DFT results

Ta3Ru [Immm] by rev-vdW-DF2 => density of electronic states g(E) within roughly 0.2 eV on either side of the Fermi level 0.554 states/eV per atom, avg. Fermi velocity vF 5.055 10⁵ m/s, ΔE relative to P4/mmm 26.37 meV per atom
BaAgZn2Ga [Imm2, #44], under 2 GPa by vdW-DF2 => density of electronic states g(E) within roughly 0.2 eV on either side of the Fermi level 0.556 states/eV per atom
VAg3 [Pm-3m] by HSE06 hybrid DFT => density of electronic states g(E) within roughly 0.2 eV on either side of the Fermi level 0.383 states/eV per atom, DOS spin polarization near EF 11.42 %, max. atomic spin moment ms 3.024 μ_B
damiaoite (PtIn2) by r2SCAN+SOC => density of electronic states g(E) within roughly 0.2 eV on either side of the Fermi level 0.369 states/eV per atom, avg. Fermi velocity vF 11.35 10⁵ m/s
Sr2Ag3In [Cm] by DFT-LDA => density of electronic states g(E) within roughly 0.2 eV on either side of the Fermi level 0.600 states/eV per atom
B2 RhAl [Pm-3m, #221], +2% biaxial (111) strain at constant perpendicular cell length by AM05+SOC => density of electronic states g(E) within roughly 0.2 eV on either side of the Fermi level 0.336 states/eV per atom, avg. Fermi velocity vF 4.970 10⁵ m/s
Y2HfN3 [P-3m1] by HSE06 hybrid DFT => density of electronic states g(E) within roughly 0.2 eV on either side of the Fermi level 0.159 states/eV per atom, GH 153.7 GPa, VRH-averaged elastic modulus E 369.6 GPa, elastic stiffness coefficient c11 405.5 GPa, elastic stiffness coefficient c12 104.2 GPa, elastic stiffness coefficient c13 108.8 GPa
GeTe [Cmc21, #36], in the unit cell of SiTe by SCAN => density of electronic states g(E) within roughly 0.2 eV on either side of the Fermi level 0.182 states/eV per atom, avg. Fermi velocity vF 3.463 10⁵ m/s
BaMnGe [P4/nmm, #129], -1% (100) biaxial strain by TM => density of electronic states g(E) within roughly 0.2 eV on either side of the Fermi level 0.890 states/eV per atom, DOS spin polarization near EF -30.19 %, max. atomic spin moment ms 3.647 μ_B; vs measured: unstrained BaMnGe (P4/nmm): ordered moment = 3.7 μB (powder, for Mn, neutron diffraction)
TiN, +1% (001) biaxial strain by DFT-LDA => density of electronic states g(E) within roughly 0.2 eV on either side of the Fermi level 0.402 states/eV per atom, avg. Fermi velocity vF 7.267 10⁵ m/s, directionally averaged bare plasma frequency 7.878 eV, bare in-plane plasma frequency ωp,ab 7.826 eV, c-axis Drude plasma frequency 7.979 eV, mean ρ0 × λ over crystal directions 5.962 10⁻¹⁶ Ω m²; vs measured: unstrained TiN (Fm-3m): plasma energy = 7 eV
FeMn2Pt [P4/mmm, #123] by DFT (PBEsol) (remark: doubtful) => density of electronic states g(E) within roughly 0.2 eV on either side of the Fermi level 1.258 states/eV per atom, avg. Fermi velocity vF 2.598 10⁵ m/s, DOS spin polarization near EF 26.70 %, GH 152.7 GPa, VRH-averaged elastic modulus E 367.9 GPa, elastic stiffness coefficient c11 327.8 GPa
YScAu2Ge2 [P3m1, #156], +1.6% biaxial (0001) strain at constant perpendicular cell length by r2SCAN meta-GGA (remark: doubtful: the average over energy may be far from the value at the Fermi level itself, and can even change the other way) => density of electronic states g(E) within roughly 0.2 eV on either side of the Fermi level 0.284 states/eV per atom
ordered PbGe0.25Sn0.75 [Cmm2, #35] by MGGAC => density of electronic states g(E) within roughly 0.2 eV on either side of the Fermi level 0.109 states/eV per atom
MgRh2 [Fd-3m, #227] by DFT-LDA => density of electronic states g(E) within roughly 0.2 eV on either side of the Fermi level 1.037 states/eV per atom
ZnGaSn [Fmmm, #69] by BEEF-vdW => density of electronic states g(E) within roughly 0.2 eV on either side of the Fermi level 0.419 states/eV per atom
Ge6SiC [R3m], +0.5% uniaxial strain along [0001] by DFT-LDA => density of electronic states g(E) within roughly 0.2 eV on either side of the Fermi level 0.063 states/eV per atom, E(ε) − E(0) 0.283 meV per atom, uniaxial tensile stress (negative in compression) 0.962 GPa